First-principles data

DFT (PBE) run on ordered Si0.5Sn0.5 in P63mc, +0.5% (0001) biaxial strain finished: a-axis length = 4.297 Å, c lattice constant = 7.029 Å, ρ = 4.337 g/cm³, average nearest-neighbour interatomic distance = 2.631 Å, shortest Si nearest-neighbour distance = 2.631 Å, first-shell Si bond distance (max.) = 2.638 Å
DFT (PBE) run on HfZrSi2O8 in I-4m2, +2.4% uniaxial strain along [100], other dimensions held finished: hole effective mass mh* harmonically averaged over directions = 2.342 mₑ, energy relative to the unstrained structure = 6.714 meV per atom, uniaxial tensile stress (negative in compression) = 8.216 GPa
DFT (PBEsol) run on Ge5SiN8 in R-3m, +3% biaxial strain in the (0001) plane finished: energy relative to the unstrained structure = 30.82 meV per atom, half-trace of the in-plane stress tensor (compression negative) = 16.26 GPa
PET-OMAD-S (machine-learned potential) run on TaSi5Ge6 in Pmm2 finished: formation enthalpy = 0.25 eV/atom
DFT (PBE) run on NiCoLi2O4 in I-4m2 (remark: doubtful: it includes the strain energy of another functional's geometry) finished: formation enthalpy = -1.28 eV/atom
SevenNet-0 (machine-learned potential) run on BiNa6SbO8 in P2 finished: lowest Γ-point phonon frequency excluding acoustic modes (imaginary reported as negative) = 78.76 1/cm
PBE+D3(BJ) run on SnTaS4 in P2/m finished: mean density of states in a window of roughly ±0.2 eV centred on EF = 0.411 states/eV per atom
DFT (PBE) run on Al10Ni2Tb in Cmcm finished: formation enthalpy = -0.33 eV/atom
DFT (PBE) run on alpha-gallium phosphate in P3121 finished: computed band gap = 4.93 eV [expt.: band gap 7.1 eV]
rev-vdW-DF2 run on Cd2Si2As3I3 in Cm finished: a-axis length = 20.96 Å, length of lattice vector b = 3.832 Å, c lattice constant = 6.800 Å, ρ = 5.482 g/cm³, average nearest-neighbour interatomic distance = 2.683 Å, β angle of the conventional unit cell = 100.5 °
GFN1-xTB (tight binding) run on GeSi7 in Pm, +1.2% uniaxial strain along [001] finished: computed band gap = 0.24 eV
PET-MAD-S 1.6 (machine-learned potential) run on NbTiSr2O6 in P4/mmm, uniaxial strain ∥ [110]: +1.6% finished: mean atomic volume = 12.7 Å³ per atom
DFT (r2SCAN) run on In8TeSeS6 in Cm, -1.5% (010) biaxial strain finished: electron effective mass = 0.37 mₑ
EAM (force field) run on magnesium plumbide in Fm-3m, external pressure of 1.5 GPa finished: mean atomic volume = 29.2 Å³ per atom [expt.: Mg2Pb (Fm-3m) at ambient pressure: volume 26.38 Å³/atom (293 K, diffraction)]
DFT (PBE) run on 4H-silicon carbide, +2% (0001) biaxial strain finished: a-axis length = 3.156 Å, c lattice constant = 10.09 Å, ρ = 3.060 g/cm³, average nearest-neighbour interatomic distance = 1.905 Å, shortest C nearest-neighbour distance = 1.902 Å, first-shell C bond distance (max.) = 1.925 Å [expt.: unstrained SiC (4H, P63mc): a = 3.08 Å (may contain about 1 at% Al, X-ray diffraction), density 3.2 g/cm³]
rev-vdW-DF2 run on manganese disulfide in R-3m finished: magnetization M = 0.93 μB per atom